DFT (LDA) run on Mo3ReS5Se3 (P3m1) finished: net magnetic moment μ = 0.00 μB per atom
DFT (PBEsol) run on MnCdTe2 (R3m), at 0.5 GPa (remark: not the ground state) finished: net magnetic moment μ = 1.25 μB per atom
DFT (PBE) run on Cr2AlNbTe6 (R3) finished: net magnetic moment μ = 0.41 μB per atom
DFT (PBE) run on VSbO2Se2 (Cmmm) finished: net magnetic moment μ = 0.00 μB per atom
LAK run on Bh-ordered CoPt finished: net magnetic moment μ = 1.20 μB per atom [experiment: CoPt (tetragonal, P4/mmm): saturation moment per atom 1.18 μB (low temperature)]
rev-vdW-DF2 run on TaNi3 (I4/mmm), on the lattice of TaPd3 finished: net magnetic moment μ = 0.00 μB per atom
DFT (PBE) run on Hf5CoSn3 (P63/mcm) finished: net magnetic moment μ = 0.00 μB per atom
DFT (PBEsol) run on delafossite CrCuO2, at 10 GPa finished: net magnetic moment μ = 0.75 μB per atom
PBE+U run on VSO3F (P21/c) finished: net magnetic moment μ = 0.33 μB per atom
DFT (PBE) run on BaCo2Al9 (P6/mmm) finished: net magnetic moment μ = 0.00 μB per atom
DFT (PBE) run on Co2Pt2SiGe (Pm) finished: net magnetic moment μ = 0.19 μB per atom
DFT (LDA) run on L11 NiCu (R-3m) finished: net magnetic moment μ = 0.00 μB per atom
DFT (PBEsol) run on MgCuO2 (Pmn21) finished: net magnetic moment μ = 0.19 μB per atom
DFT (r2SCAN) run on RbCo2Ta3O10 (P4/mmm) finished: net magnetic moment μ = 0.38 μB per atom
DFT (r2SCAN) run on Heusler Co2MnSb (Fm-3m) finished: net magnetic moment μ = 1.50 μB per atom
DFT (r2SCAN) run on PbCr2SiO6 (P4mm), on the lattice of PbCr2GeO6 finished: net magnetic moment μ = 0.40 μB per atom
rSCAN run on Co3Sn2S2 (R-3m), spins ferromagnetic finished: net magnetic moment μ = 0.41 μB per atom [experiment: Co3Sn2S2 (R-3m): saturation moment per atom 0.1286 μB (single crystal, 2 K, SQUID magnetometry)]
DFT (LDA) run on CoFe2Ni (P3m1), on the lattice of CoPd2Ni finished: net magnetic moment μ = 1.90 μB per atom
DFT (PBE) run on Fe3Ni2 (C2/m), -2.25% uniaxial strain along [001], other dimensions held finished: net magnetic moment μ = 1.78 μB per atom [experiment: unstrained Fe0.6Ni0.4 (alloy, Fm-3m): saturation moment per atom 1.8 μB (experimental value quoted from Swartzendruber et al.)]
LAK run on Co2Ir2NiCu3 (P1) finished: net magnetic moment μ = 0.76 μB per atom
DFT (LDA) run on SnReSe4 (P-3m1) finished: net magnetic moment μ = 0.13 μB per atom
DFT (PBEsol) run on Sr2TiRuO6 (I4/m), +0.8% biaxial strain in the (001) plane (remark: doubtful: the run may have ended in a false, metastable or unconverged electronic or spin state) finished: net magnetic moment μ = 0.00 μB per atom
SCAN run on FePd (Pm-3m) (remark: not the ground state) finished: net magnetic moment μ = 1.80 μB per atom [experiment: Fe0.5Pd0.5 (alloy, Fm-3m): saturation moment per atom 1.586 μB]
DFT (PBEsol) run on NiFe (P4mm), -1% biaxial strain in the (001) plane finished: net magnetic moment μ = 1.60 μB per atom [experiment: unstrained NiFe (alloy, Fm-3m): saturation moment per atom 1.64 μB (magnetic induction)]
TPSS run on ZrFeH2 (Cmmm) finished: net magnetic moment μ = 0.23 μB per atom
rSCAN run on WMn (Cmmm) finished: net magnetic moment μ = 1.01 μB per atom
DFT (PBE) run on Cu2NiSnS4 (copper nickel tin sulfide) (I-4), -2.25% biaxial strain in the (001) plane finished: net magnetic moment μ = 0.10 μB per atom
DFT (r2SCAN) run on SrRuO3 (I4/mcm), +0.5% biaxial strain in the (110) plane finished: net magnetic moment μ = 0.40 μB per atom [experiment: unstrained SrRuO3 (orthorhombic): saturation moment per atom 0.28 μB (low temperature)]
LDA (VWN) run on NbReSSe3 (P3m1) finished: net magnetic moment μ = 0.00 μB per atom
DFT (PBEsol) run on CuSeO4 (copper(II) selenate) (Cmcm), +1.5% uniaxial strain along [100], other dimensions held finished: net magnetic moment μ = 0.17 μB per atom
hybrid DFT (HSE06) run on BaMnSb2 (I4/mmm), at 8 GPa finished: net magnetic moment μ = 0.00 μB per atom
DFT (PBEsol) run on ZnNi2O4 (Imma), -2.25% uniaxial strain along [100] finished: net magnetic moment μ = 0.12 μB per atom